Simulation summary

Al3Mn [I4/mmm], without spin polarization / r²SCAN / V/N 13.5 Å³ per atom
β-MoGe2 / r²SCAN / V/N 15.0 Å³ per atom [experiment: MoGe2 (Pnma): volume = 15.65 Å³/atom (diffraction)]
ZrSiO4 [I4_1/amd] / r²SCAN / V/N 10.9 Å³ per atom [experiment: volume = 10.88 Å³/atom (diffraction)]
Zr5Ge3 [P6_3/mcm] / r²SCAN / V/N 19.9 Å³ per atom
Al3CuEr2 [R-3m] / r²SCAN / V/N 18.7 Å³ per atom
CoLuC2 [Amm2] / r2SCAN+rVV10 / V/N 11.2 Å³ per atom
rock salt ScC [Fm-3m] / r²SCAN / V/N 12.8 Å³ per atom
Cd2MgS3 [Cmc2_1] / r²SCAN / V/N 24.4 Å³ per atom
VNb2TaTe8 [C2/m] / r2SCAN+rVV10 / V/N 27.3 Å³ per atom
Ta2Ga [I4/mcm] / r²SCAN / V/N 16.8 Å³ per atom
Al4CaSr [Imm2] / r²SCAN / V/N 23.9 Å³ per atom
NiYCa [Cmcm] / r²SCAN / V/N 27.2 Å³ per atom
SnGa2MgN4 [Pmn2_1] / r2SCAN+rVV10 / V/N 12.5 Å³ per atom
AlSc3O6 [R-3] / r²SCAN / V/N 11.0 Å³ per atom
B1 ZrN / r²SCAN / V/N 12.1 Å³ per atom [experiment: volume = 11.99 Å³/atom (diffraction)]
SnHf [P2_13] / PBEsol / V/N 21.9 Å³ per atom [experiment: volume = 21.88 Å³/atom (diffraction)]